First-principles data

* fergusonite yttrium niobate, -1.5% (010) biaxial strain: r²SCAN mean atomic volume 12.1 A^3/atom; vs lab value: unstrained YNbO4 (C2/c): volume = 12.36 Å³/atom (diffraction)
* vacancy-ordered double perovskite Rb2SeBr6, -1.2% [111] uniaxial strain: DD-r²SCANH calculated direct gap Eg,dir 3.574 eV
* GaInZn2MgO6 in Pm, +0.5% (001) biaxial strain: GGA-PBEsol directionally averaged hole effective mass (harmonic mean) 0.848 m₀, ΔE vs. the undeformed cell 0.498 meV atom⁻¹, average in-plane normal stress (+ tensile, − compressive) 1.444 GPa
* Pd5Ag2Te in I4mm: PET-OMat-S (machine-learned potential) elastic modulus C44 32.38 GPa, Poisson's ratio νH in the Hill approximation 0.432
* Hg3Pb3S2Se4 in Cm: LDA electron effective mass 0.32 m₀
* CCl3F3Si in C2/m: r²SCAN0 calculated band-gap energy 8.99 eV
* Ga4Ni4Ru3FeMn4 in P-43m: r²SCAN net spin moment 1.03 Bohr magnetons per atom
* Cd3BiCl3 in Pm: r²SCAN (remark: doubtful: the cells may differ in a second way, such as a distortion that only some of them made, so their differences needn't come from the stated change) electron effective mass 0.26 m₀